Simulation summary

ScInAl2N4 in R3m, +0.5% biaxial strain in the (0001) plane / PET-OMat-S (machine-learned potential) / average volume per atom: 10.4 Å³/atom
AuZn2Al in I-4m2, No. 119 / r²SCAN / density ρ: 9.635 g/cc / average nearest-neighbor distance: 2.778 Å / unit cell dimension a: 3.961 Å / unit-cell edge length c: 7.792 Å / ⟨d_NN⟩ (Au site, 12-fold coordination): 2.786 Å
Sc2AgZn in Cmcm / N12 / average volume per atom: 19.0 Å³/atom
As3BN4 in P-43m, on the lattice of In3BN4 / HSE06 / mean density of states in a window of roughly ±0.2 eV centred on E_F: 0.471 states/eV per atom
KIO3 in Pmn21, No. 31 / PBEsol / average volume per atom: 17.1 Å³/atom [expt.: KIO3 (P1): volume = 17.78 Å³/atom (diffraction)]
MgInGaHfO6 in R3, No. 146 / LDA (remark: doubtful: it includes the strain energy of another functional's geometry) / E_mix (ref. MgGa2HfO6 and MgIn2HfO6, both R3): 8.277 meV atom⁻¹
AgGaSTe in I212121, No. 24 / HSE06 / calculated E_g (direct): 1.555 eV / m_h* (harmonic average over directions): 0.297 m₀
Mo4SnPN2 in P-6m2, No. 187 / r²SCAN / formation energy: -0.20 eV atom⁻¹
Cs2K2BeBi2 in R3m, No. 160 / r2SCAN+SOC / formation energy: -0.39 eV atom⁻¹
MgCdHg2Se4 in I-42m / HSE06 / calculated E_g (direct): 1.113 eV
W3Ag in Immm / r²SCAN / unit cell dimension a: 3.301 Å / unit-cell parameter b: 4.460 Å / unit-cell edge length c: 8.788 Å / density ρ: 16.93 g/cc / average nearest-neighbor distance: 2.684 Å
TbGeBi in Cmcm, No. 63 / SevenNet-l3i5 (machine-learned potential) / average volume per atom: 26.3 Å³/atom